DFT results

ordered TiSn₀.₅Ge₀.₅O₄ [Cmmm, #65] by evGW0@r2SCAN → calculated smallest direct gap 3.558 eV
ZrSn₃S₆Se₂ [R-3m, #166], in the TiSn₃S₆Se₂ lattice by HSE06 hybrid DFT → calculated smallest direct gap 1.235 eV
SrCa2Te3 [P-3m1] by HSE06 hybrid DFT → calculated smallest direct gap 3.373 eV, hole mass (harmonic mean over directions) 0.338 m_e
MgHfIrAl [F-43m, #216] by B3PW91 → calculated smallest direct gap 2.398 eV, median energy of the optical transitions 4.593 eV
YPb₂BiO₆ [C2/m, #12], in the YPb₂SbO₆ lattice by HSE06 hybrid DFT → calculated smallest direct gap 2.979 eV
CaAg₂S₂ [I4/mmm, #139] by PBE0 → calculated smallest direct gap 2.308 eV
ordered In₀.₅Ga₀.₅P₀.₅As₀.₅ [P3m1, #156], (10-10) biaxial strain, ε = -1.6% by DFT (PBEsol) (remark: doubtful: the gap is so narrow that the bands may be crossed or inverted) → calculated smallest direct gap 0.024 eV
ordered BaTi₀.₅Zr₀.₅O₃ [Amm2, #38] by AM05 → calculated smallest direct gap 3.133 eV
orthorhombic Bi₂SiO₅ [Cmc2₁, #36], under uniaxial strain of -2% in the [100] direction by HSE06 hybrid DFT → calculated smallest direct gap 3.901 eV
SrBi₂O₄ [C2/m, #12], (100) biaxial strain, ε = +0.75% by r2SCAN+D3(BJ) → calculated smallest direct gap 3.190 eV
Ga4Se3S5 [P1], -2.4% biaxial strain in the (001) plane by DD-RSH-CAM → calculated smallest direct gap 2.232 eV
RbMgSbCl₆ [P312, #149] by DD-r2SCANH → calculated smallest direct gap 5.902 eV
YScIn₂N₄ [R-3m, #166], at p = 5 GPa by GW (G0W0@r2SCAN) → calculated smallest direct gap 3.106 eV
GaAlBAs₃ [P3m1, #156], (0001) biaxial strain, ε = +3% by HSE06 hybrid DFT → calculated smallest direct gap 0.762 eV
monoclinic ZrO₂ by DFT-LDA → calculated smallest direct gap 3.592 eV [observed: smallest direct gap 5.3 eV (monoclinic, electron energy loss spectroscopy)]
ordered Ga₀.₅Al₀.₅BP₂ [Amm2, #38], (001) biaxial strain, ε = -3% by HSE06 hybrid DFT → calculated smallest direct gap 1.451 eV, energy relative to the unstrained cell 21.62 meV/atom, mean in-plane stress, positive in tension -7.684 GPa